DFT results

[HSE06] Ga4InPSb4 (I-4), on the lattice of InAl4PSb4: theoretical smallest direct gap = 0.803 eV
[PBEsol] W6NbTa (Cmmm): bulk modulus = 291 GPa
[r2SCAN] anatase hafnium oxide: volume = 13.8 Å³ per atom [expt.: HfO2 (P21/c): volume 11.53 Å³/atom (diffraction)]
[r2SCAN] TaSiCSn (Pmm2): density = 8.140 g/cm³, mean distance to the nearest neighbour = 2.261 Å, lattice constant a = 3.054 Å, lattice constant b = 3.153 Å, lattice constant c = 14.40 Å, mean distance from the Ta site to its 8 nearest neighbours = 2.921 Å
[PBEsol] PbTiScN (P-3m1): volume = 15.9 Å³ per atom
[HSE06] BeSnPBi (Cc): theoretical band gap = 0.39 eV
[PBEsol] U2PN2 (I4/mmm): lowest optical phonon at the zone centre (negative if imaginary) = 93.61 cm⁻¹
[r2SCAN] Al3Tl2In2As7 (R3m), on the lattice of In2Tl2Al3Sb7: mean distance to the nearest neighbour = 2.723 Å, mean distance from the As site to its 4 nearest neighbours = 2.788 Å
[CHGNet 0.3.0 (machine-learned potential)] WIrO4 (I4_1md), -1.6% uniaxial strain along [100]: volume = 11.5 Å³ per atom
[HSE06+D3] C3ClN (P2_1/m), at 4.5 GPa: theoretical smallest direct gap = 4.525 eV
[LDA] WAsBi (I4/mmm), on the lattice of WSbBi: density of states within about 0.2 eV of the Fermi level = 0.752 states/eV per atom
[MACE-MPA-0 (machine-learned potential)] CoMn4Ta5 (P4/mmm): volume = 14.3 Å³ per atom
[r2SCAN+D3(BJ)] Ag2TeCl6 (R-3): lattice constant a = 6.755 Å, lattice constant c = 17.05 Å, density = 4.112 g/cm³, mean distance to the nearest neighbour = 2.580 Å, shortest distance from Cl to its first shell of neighbours = 2.561 Å, longest distance from Cl to its first shell of neighbours = 2.916 Å
[r2SCAN+D3(BJ)] carbon tetraiodide (CI4) (I-42m), +1.6% uniaxial strain along [110], other dimensions held: theoretical band gap = 1.11 eV
[r2SCAN] InAg2Sc3 (P4/mmm): volume = 20.8 Å³ per atom
[PBEsol] calcium carbide (CaC2) (I4/mmm), at 6 GPa: lowest optical phonon at the zone centre (negative if imaginary) = 284.2 cm⁻¹, mean electronic relative permittivity = 4.523, long-wavelength refractive index (mean over directions) = 2.127 [expt.: CaC2 (tetragonal, I4/mmm) at ambient pressure: refractive index 1.75 (at 589 nm, 298 K)]
[MACE-MPA-0 (machine-learned potential)] U2Nb (I4/mmm) (remark: without LO-TO splitting): highest zone-center phonon frequency = 159 cm⁻¹
[SevenNet-0 (machine-learned potential)] Ni5Co4 (I4/mmm) (remark: without LO-TO splitting): highest zone-center phonon frequency = 289 cm⁻¹
[PBEsol] RbKCu2C4 (P-4m2): theoretical band gap = 1.77 eV
[r2SCAN] CoNiGe2 (P21/m): formation energy = -0.03 eV per atom
[PET-OMat-S (machine-learned potential)] Al3Cu6Eu2Ba (C2/m): volume = 21.0 Å³ per atom
[MACE-MPA-0 (machine-learned potential)] AlCsTe2 (Immm): volume = 42.6 Å³ per atom
[DSH] C12H14N4O6Zn (P-1), at 2 GPa: theoretical smallest direct gap = 5.911 eV
[HSE06] Cu2SrO2 (I4_1/amd), +1.5% uniaxial strain along [110]: mean electron effective mass = 0.37 electron masses